We ran r2SCAN+U on GeMoO5 (Cmcm, no. 63) and found that its total magnetic moment per atom is 0.00 μB/atom.

When ZnF2 (I-42d) is calculated with r²SCAN, the total magnetic moment per atom is 0.00 μB/atom.

When Be2O5Y2 (C2/c, no. 15) is calculated with r²SCAN, the total magnetic moment per atom is 0.00 μB/atom.

When SSeZr (P-3m1, no. 164) is calculated with r²SCAN, the total magnetic moment per atom is 0.00 μB/atom.

We ran r²SCAN on PSi3TaW (Amm2, no. 38) and found that its total magnetic moment per atom is 0.00 μB/atom.

When manganese monoboride (MnB) (Cmcm, no. 63) is calculated with GGA-PBEsol, the total magnetic moment per atom is 0.81 μB/atom. As measured, MnB (Cmcm) has a saturation moment per atom of 0.77 μB (10 K, vibrating-sample magnetometry).

We ran r2SCAN+rVV10 on AlIn2Rh3 (Cmmm, no. 65) and found that its total magnetic moment per atom is 0.00 μB/atom.

When HfN2SbTi2 (P63/mmc, no. 194) is calculated with r²SCAN, the total magnetic moment per atom is 0.00 μB/atom.